rhombohedral Co3SeS4 (R3m) was studied in r2SCAN, where its largest local moment equals 1.94 μB, its net magnetization equals 0.01 T, its magnitude of the spin polarization at the Fermi level equals 7 % and its energy by which FM order is favored over the best competing order equals -26 meV per magnetic atom. orthorhombic Pd3Pt5Au4 (Pmmm) was studied in r2SCAN, where its crystallographic density D_x equals 18.14 g/cm3, its energy above the lowest-energy combination of other phases equals 22 meV atom⁻¹, its cohesion energy equals 4.55 eV per atom and its DOS(E_F) equals 1.03 per eV per atom. cubic ordered Hg0.125Cd0.875Te (F-43m) was studied in r2SCAN+rVV10, where its shear modulus G equals 14 GPa and its tensile modulus equals 37 GPa. monoclinic CsRbWMo2Tc3Sb3Se3 (P21/m) was studied in r2SCAN+rVV10, where its shear modulus G equals 17 GPa and its tensile modulus equals 44 GPa. monoclinic Sc4N3H3 (C2/m) was studied in r2SCAN, where its atomic volume equals 11.0 A^3/atom. triclinic K9Hg5TlTe5 (P1) was studied in r2SCAN+rVV10, where its formation enthalpy equals -0.81 eV per atom. monoclinic Nb11VB23H (Cm) was studied in r2SCAN, where its crystallographic density D_x equals 6.71 g/cm3, its energy above the lowest-energy combination of other phases equals 28 meV atom⁻¹, its cohesion energy equals 6.83 eV per atom and its DOS(E_F) equals 0.29 per eV per atom. Within r2SCAN+rVV10, trigonal Gd2YO3ClF2 (P-3m1) is found to have a shear modulus G of 38 GPa and a tensile modulus of 96 GPa. A (111) slab of cubic Hf6Zn6N (Fd-3m) was studied in r2SCAN, where its non-dissociative H2 adsorption energy with the r2SCAN functional equals -0.43 eV. NbOF3 (Cmcm) was studied in r2SCAN+rVV10, where its formation enthalpy equals -3.29 eV per atom. Within r2SCAN, LaY2W2N7 (Cmc21) is found to have a magnetic moment of 0.00 Bohr magnetons per atom. Within r2SCAN+rVV10, K2ScCuP2 (P-4m2) is found to have a crystallographic density D_x of 3.00 g/cm3, an energy above the lowest-energy combination of other phases of 35 meV atom⁻¹ and a cohesion energy of 3.70 eV per atom. monoclinic Cu3Al4O8 (P21/c) was studied in r2SCAN+U (remark: the magnetic order is undecided), where its magnetic moment equals 0.00 Bohr magnetons per atom. Within RPBE, the (01-12) surface of ScS (R3m) (remark: on the Sc side of (01−12), next to Sc) is found to have a dissociative adsorption barrier of gas-phase N2 (RPBE) of 0.19 eV, a DFT-RPBE N2 dissociation barrier relative to the adsorbed molecule of 1.59 eV, a RPBE energy of the N2 dissociation transition state relative to the gas-phase molecule and clean surface of 0.19 eV and a RPBE dissociative adsorption energy of N2 (adjacent fragments) of -2.18 eV. Within r2SCAN+rVV10, hexagonal ordered MgTe0.5Se0.5 (P-6m2) is found to have a formation enthalpy of -1.19 eV per atom. Within r2SCAN, monoclinic Pr2IrAg (P21/m) is found to have an incompressibility of 63 GPa. Within r2SCAN+rVV10, orthorhombic MgCO3 (magnesium carbonate) (Cmcm) is found to have an atomic volume of 9.5 A^3/atom. In experiments on MgCO3 (R-3c), the volume is 9.30 Å³/atom (diffraction). orthorhombic ordered InSb0.5As0.5 (P212121) was studied in r2SCAN+rVV10, where its atomic volume equals 33.0 A^3/atom. The (20-1) surface of GaAl3O6 (Cm) was studied in r2SCAN, where its surface formation energy equals 1.35 J m-2. Within r2SCAN, monoclinic Mn2FeCoAl4 (C2/m) is found to have a formation enthalpy of -0.31 eV per atom. cubic Au2HfAl (Fm-3m) was studied in PBEsol, where its formation enthalpy equals -0.54 eV per atom. Within r2SCAN+rVV10, a (001) slab of orthorhombic Ni2Pd3Te5Se5 (Pca21) is found to have a surface formation energy of 0.45 J m-2. Within r2SCAN, orthorhombic calcium bismuth titanate is found to have a crystallographic density D_x of 7.19 g/cm3, an energy above the lowest-energy combination of other phases of -3 meV atom⁻¹ and a cohesion energy of 5.56 eV per atom. A (152) slab of monoclinic K3Sc7Zr3Se15 (Cm) was studied in PBEsol, where its surface formation energy equals 0.44 J m-2. hexagonal Ti4Au2SiN2 (P63/mmc) was studied in r2SCAN, where its formation enthalpy equals -1.14 eV per atom. Within HSE06, CuPt-ordered In0.5Ga0.5As is found to have a theoretical band gap of 0.49 eV. In experiments on In0.5Ga0.5As (alloy), the band gap is 0.8 eV (polycrystal, 100 K, direct, n = 5e16 to 2.5e18 cm-3, photoconductivity). Within r2SCAN, monoclinic PbLaRhTiO6 (Pc) is found to have a shear modulus G of 68 GPa and a tensile modulus of 183 GPa. orthorhombic Cr2MnC2 (Cmcm) was studied in PBEsol, where its shear modulus G equals 152 GPa and its tensile modulus equals 394 GPa. monoclinic AgBO2 (silver metaborate) (Cc) was studied in r2SCAN (remark: no self-trapped carrier was found), where its hole self-trapping energy equals 0.00 eV. Within r2SCAN+rVV10, a (010) slab of triclinic CuMgZnTe3 (P-1) is found to have an E_vac − E_F of 5.65 eV. Within PBEsol, half-Heusler TaPtGa is found to have a shear modulus G of 75 GPa and a tensile modulus of 200 GPa. triclinic PbPr6O4(PO4)4 (P-1) was studied in HSE06, where its atomic volume equals 14.0 A^3/atom.